DFT results

## PdGe (palladium monogermanide) [P213], lattice parameters set to NiGe values
DFT-LDA results
remark: doubtful: the average over energy may be far from the value at the Fermi level itself, and can even change the other way
electronic DOS in a window of about ±0.2 eV centered on the Fermi energy: 0.249 states/eV per atom

## ZrIrCuIn [F-43m]
DFT (PBEsol) results
compression modulus: 170 GPa

## Pd2Si3 [P63/mmc]
HSEsol results
calculated E_gap: 0.00 eV

## Ta3AlC2 [P63/mmc], +0.5% uniaxial strain along [1-100]
PET-OMAD-S (machine-learned potential) results
softest optical mode frequency at q = 0 (negative if unstable): 48.17 cm^-1

## Sc2ZrPdPt2 [C2/c]
r2SCAN meta-GGA results
electronic DOS in a window of about ±0.4 eV centered on the Fermi energy: 0.487 states/eV per atom
maximum zone-centre phonon frequency ω_max of the modelled cell: 233.1 cm^-1

## Sr2OsH6 [Fm-3m]
evGW@r2SCAN results
calculated E_gap: 4.56 eV

## BaMnSnSb [Cmcm]
MACE-MPA-0 (machine-learned potential) results
G_VRH: 14.90 GPa
Young's modulus (Voigt–Reuss–Hill average): 39.65 GPa
Hill-averaged Poisson ratio: 0.330
longitudinal wave velocity of the polycrystalline aggregate: 3.088 km s⁻¹
polycrystalline shear wave velocity: 1.554 km s⁻¹
elastic Debye temperature θD: 168.7 K

## MgBePb2P4 [I-4]
MS1 results
formation energy from the elements: -0.10 eV atom⁻¹

## rhombohedral BaTiO3 [R3m], +1.6% biaxial strain in the (11-20) plane
r2SCAN meta-GGA results
a: 5.740 Å
unit-cell edge length c: 7.106 Å
crystallographic density Dx: 5.793 g/cm3
mean nearest-neighbour distance: 2.044 Å
distance from titanium to the closest atom in its first coordination shell: 1.853 Å
maximum first-shell bond length around titanium: 2.248 Å
observed: unstrained BaTiO3 (P4mm): density 6.017 g/cm³; unstrained BaTiO3 (R3m): a = 5.654, c = 6.954 Å (diffraction)

## Zr2SSeTe2 [P3m1], +0.8% [11-20] uniaxial strain
rVV10 results
remark: without LO-TO splitting
top zone-centre optical mode: 291 cm^-1

## YCuMnGe2 [I-4m2], +1.5% [110] uniaxial strain
DFT (PBEsol) results
remark: without LO-TO splitting
top zone-centre optical mode: 270 cm^-1

## HgCd3O4 [Pmmm]
PET-OMat-S (machine-learned potential) results
softest optical mode frequency at q = 0 (negative if unstable): 59.94 cm^-1

## ScAg2Si2 [I4/mmm]
r2SCAN meta-GGA results
mean atomic volume: 17.4 Å^3/atom

## rhombohedral perovskite lanthanum aluminate, applied [1-100]–[11-20] shear of +1.5%
r2SCAN meta-GGA results
static dielectric constant ε0: 26.5
observed: unstrained LaAlO3 (rhombohedral perovskite, R-3c): static permittivity 24 (approximate value)

## Nb3W [Pm-3n]
SCAN results
electronic DOS in a window of about ±0.2 eV centered on the Fermi energy: 1.190 states/eV per atom

## MgLa3Y2 [P4/mmm]
DFT (PBEsol) results
a: 3.648 Å
unit-cell edge length c: 14.39 Å
crystallographic density Dx: 5.367 g/cm3
mean nearest-neighbour distance: 3.484 Å
distance from magnesium to the closest atom in its first coordination shell: 3.408 Å
maximum first-shell bond length around magnesium: 3.648 Å

## LiAgO2 [C2/m]
DD-RSH-CAM results
calculated minimum direct band gap: 3.320 eV

## YPtAuAg [I-4m2]
PET-OMat-S (machine-learned potential) results
single-crystal elastic constant C44: 59.47 GPa
Hill-averaged Poisson ratio: 0.369
longitudinal wave velocity of the polycrystalline aggregate: 3.544 km s⁻¹
polycrystalline shear wave velocity: 1.615 km s⁻¹
elastic Debye temperature θD: 202.9 K

## Ga4PAsSb2 [R3m], pressurized to 3 GPa
MS-PBEl results
electronic DOS in a window of about ±0.2 eV centered on the Fermi energy: 0.022 states/eV per atom

## SrRu2S4O2 [C2], -1% (001) biaxial strain
AM05 results
electronic DOS in a window of about ±0.2 eV centered on the Fermi energy: 0.535 states/eV per atom

## In3Ga5P8 [P3m1]
OFR2 results
hole conductivity effective mass (directional harmonic mean): 0.285 m₀

## Ca2ScS3 [P-3m1]
r2SCAN meta-GGA results
single-crystal elastic constant C33: 134.8 GPa
single-crystal elastic constant C44: 63.06 GPa
Hill-averaged Poisson ratio: 0.214
longitudinal wave velocity of the polycrystalline aggregate: 7.006 km s⁻¹
polycrystalline shear wave velocity: 4.225 km s⁻¹
elastic Debye temperature θD: 504.8 K

## D022 tantalum trialuminide [I4/mmm]
HISS results
mean atomic volume: 15.5 Å^3/atom
observed: volume 15.75 Å³/atom (293 K, diffraction)

## Ti2Ga [P-62m]
PET-OMat-S (machine-learned potential) results
formation energy from the elements: -0.27 eV atom⁻¹
observed: Ti2Ga (P63/mmc): formation enthalpy -117 kJ/mol (give or take 0.015, by high-temperature direct synthesis calorimetry)